Calculated properties

In experiments on CuF2 (P21/c), the volume is 11.57 Å³/atom (diffraction). With PBEsol, we obtain for rutile copper(II) fluoride (space group P4_2/mnm) (remark: doubtful: it relaxed to a cell whose proportions differ from the given one's by over 8%) a cell volume per atom of 11.2 Å³/atom.
With DD-r²SCANH, we obtain for ordered Cd0.75Mg0.25S (space group R3m) a calculated E_gap of 2.94 eV.